With PET-OMat-S (machine-learned potential), we obtain for GaAl2Sb2As in P3m1 a lowest zone-center optical phonon frequency (negative if imaginary) of 44.43 cm^-1. Calculations on LaCrGe3 in P63/mmc (-3% biaxial strain in the (0001) plane, other dimensions held) with PW91 yield a net spin moment of 0.3 μB/atom. Measurements on unstrained LaCrGe3 (hexagonal, P63/mmc) find a saturation moment per atom of 0.25 μB.